With HSE06+D3, we obtain for C13H6Cl2N3O2 [P2_1/c, monoclinic] (ε_biax = -4.5% in the (001) plane) a calculated bandgap of 1.3 eV. With r²SCAN, we obtain for Pd3NiSn2Sb6 [R-3, rhombohedral] (ε_biax = +0.5% in the (10-10) plane) a calculated bandgap of 0.0 eV. Calculations on Cu2TeS [Cmc21] with r²SCAN yield a calculated bandgap of 0.0 eV. With HSE06, we obtain for CsK5Sb2 [P3m1] a calculated bandgap of 0.8 eV. Calculations on InGa3N4 [R3m] with DD-RSH-CAM yield a calculated bandgap of 1.8 eV. As measured, In0.25Ga0.75N (alloy, wurtzite, P63mc) has a band gap of 2.71 eV (film, spectroscopic ellipsometry). With SG4, we obtain for Nb5Ga2C3 [R-3m, rhombohedral] a calculated bandgap of 0.0 eV. With r2SCAN+rVV10, we obtain for Cd4ZnGaN2 [P-6m2, hexagonal] (lattice fixed to that of Co4ZnGaN2) a calculated bandgap of 0.0 eV. With HSE03+SOC, we obtain for Zr5WZn2 [I4/mmm, tetragonal] (ε_biax = -2% in the (110) plane) a calculated bandgap of 0.0 eV. Calculations on Zr2N2O [I4/mmm] (+3% biaxial strain in the (100) plane) with evGW0@r2SCAN yield a calculated bandgap of 3.1 eV. With GW (G0W0@HSE06), we obtain for C2H6N10O2 [P-1, triclinic] (P = 4.5 GPa) a calculated bandgap of 5.8 eV. Calculations on Nb3Ag [P4/nmm] with LDA yield a calculated bandgap of 0.0 eV. In the lab, Nb3Ag (phase not stated) shows a band gap of 0 eV (a metal, no gap). Calculations on Ti6PtIn [Pm-3, cubic] (P = 1.5 GPa) with r2SCAN+SOC yield a calculated bandgap of 0.0 eV. With r²SCAN, we obtain for NiAu2 [C2/m, monoclinic] (P = 4 GPa) a calculated bandgap of 0.0 eV. With GW (G0W0@HSE06), we obtain for rhombohedral antimony telluride [R-3m, rhombohedral] (sheared by +1.2% between the [11-20] and [1-100] axes) a calculated bandgap of 0.4 eV. In experiments on unstrained Sb2Te3 (R-3m), the band gap is 0.28 eV. Calculations on Pt6Te5S [R32, rhombohedral] (lattice fixed to that of Pd6Te5S) with HSE06 yield a calculated bandgap of 0.0 eV. With SCAN, we obtain for Ir5CuAl4 [P4/mmm, tetragonal] (ε_biax = -1.5% in the (001) plane) a calculated bandgap of 0.0 eV. Calculations on GdCoPbSi2 [Aem2] (at 2.5 GPa) with HSE06 yield a calculated bandgap of 0.0 eV. With SOGGA, we obtain for Zr4FeN2 [Cmcm] (spins alternating (001) planes) a calculated bandgap of 0.0 eV. With PBEsol+DMFT, we obtain for Hf2FeAl [P4/mmm, tetragonal] a calculated bandgap of 0.0 eV. With HSEsol, we obtain for Sc2Sb2Se3Te3 [Pm] (at 2 GPa) a calculated bandgap of 0.6 eV. With PBEsol, we obtain for MgZnGe [P6_3/mmc, hexagonal] a calculated bandgap of 0.0 eV. With PBEsol, we obtain for KAuCl4 [P21/c] a calculated bandgap of 1.4 eV. Calculations on CaLiGa3 [I-4m2, tetragonal] (uniaxial [100] strain of -4.5%) with rSCAN yield a calculated bandgap of 0.0 eV. Calculations on titanium carbide [P6_3/mmc, hexagonal] with PBEsol+DMFT yield a calculated bandgap of 0.0 eV.